First-principles data

PBEsol run on WInO4 (space group Cmmm), +3% isotropic strain within the (001) plane (remark: without LO-TO splitting) finished: highest zone-center phonon = 710 cm⁻¹
PET-MAD-S 1.6 (machine-learned potential) run on NaIn2Cl3 (space group Immm) (remark: without LO-TO splitting) finished: highest zone-center phonon = 176 cm⁻¹
HSE06 run on KAuBr2 (space group P63/mmc) (remark: without LO-TO splitting) finished: highest zone-center phonon = 251 cm⁻¹
r2SCAN run on Y2PdAg (space group P4/mmm), -1% isotropic strain within the (110) plane (remark: without LO-TO splitting) finished: highest zone-center phonon = 177 cm⁻¹
PET-OMat-S (machine-learned potential) run on Fe2O3 (space group R-3c) (remark: without LO-TO splitting) finished: highest zone-center phonon = 634 cm⁻¹; vs observed: highest zone-centre phonon = 610 cm⁻¹ (corundum-type alpha, powder, Raman spectroscopy)
PBEsol run on CsRbHOI (space group Cm) (remark: without LO-TO splitting) finished: highest zone-center phonon = 3640 cm⁻¹
MACE-MPA-0 (machine-learned potential) run on VW2 (space group I4/mmm), [001]–[110] shear strain: +4.5% (remark: without LO-TO splitting) finished: highest zone-center phonon = 284 cm⁻¹
r2SCAN run on anti-ThCr2Si2-type Gd2BiO2, -0.5% [001] uniaxial strain (remark: without LO-TO splitting) finished: highest zone-center phonon = 508 cm⁻¹